DFT results

With r²SCAN, we obtain for CoSiTi (Pnma) (at 8 GPa) a distance from silicon to the furthest atom in its first coordination sphere of 2.588 Å and a ΔV/V of -3.711 %.
Calculations on C5H5FBrN (P2_1/m) (at 3 GPa) with r²SCAN+D4 yield an electron effective mass of 1.55 m_0.
Calculations on thortveitite-type indium pyrosilicate (+1% uniaxial strain along [001]) with HSE06@PBE (remark: doubtful: the k-points may have missed a band edge, or a crossing of bands) yield a calculated energy gap of 4.67 eV.
With HSE06, we obtain for MgMnNZn2 (P4/mmm) (on the lattice of MgMnNi2N) a calculated energy gap of 0.00 eV.
Calculations on As2AuNa5 (R-3m) with PBEsol yield an elastic stiffness c13 of 9.10 GPa, an elastic stiffness c33 of 70.19 GPa, an elastic stiffness c44 of 5.51 GPa, a Poisson's ratio (Voigt–Reuss–Hill average) of 0.334, a speed of sound (longitudinal, polycrystalline) of 3.228 km s⁻¹ and a polycrystalline transverse sound velocity of 1.611 km s⁻¹.
With r²SCAN, we obtain for Pb2Zn2Se3Te (C2) (remark: doubtful) a m_h* (harmonic average over directions) of 0.596 m_0.
Calculations on Al3CoNi3Pt (Amm2) (+0.5% biaxial strain in the (010) plane) with PBEsol yield a DOS near E_F (about ±0.2 eV) of 0.637 states/eV per atom, a total energy per atom referenced to zero strain of 0.677 meV atom⁻¹ and an average in-plane stress (tensile positive) of 1.814 GPa.
In the lab, Ba2CaWO6 (I4/m) shows a volume of 14.81 Å³/atom (diffraction). Calculations on barium calcium tungsten oxide (C2/m) with r²SCAN yield a V/N of 14.9 Å3/atom.
With PBE0, we obtain for antiperovskite Ca3OSn (Pm-3m) (-1.5% biaxial strain in the (110) plane) a calculated minimum vertical band gap of 0.973 eV.
Calculations on Cl2FLa (R3m) with SCAN+rVV10 yield a ΔE_f of -3.41 eV per atom.
Calculations on Ag3Al2PdZr2 (P3m1) with HSE06 yield a V/N of 18.2 Å3/atom.
With DSH, we obtain for AsAuO6Sr2 (C2/m) (+1.5% biaxial strain in the (010) plane) a calculated energy gap of 4.29 eV.
With HSE12s, we obtain for SrAg3 (R-3m) a DOS near E_F (about ±0.2 eV) of 0.322 states/eV per atom and a ⟨v_F⟩ of 9.332 10⁵ m/s.
With LDA, we obtain for AsAuSr (P-6m2) (+1.6% biaxial strain in the (0001) plane) a calculated energy gap of 0.00 eV.
With PBEsol, we obtain for AlAs2Ga2P (Imm2) (-3% biaxial strain in the (010) plane) a V/N of 21.0 Å3/atom.
Calculations on SrFe2Se6 (P-31m) (at 0.5 GPa) with MS0 yield a net spin moment of 0.47 μ_B/atom.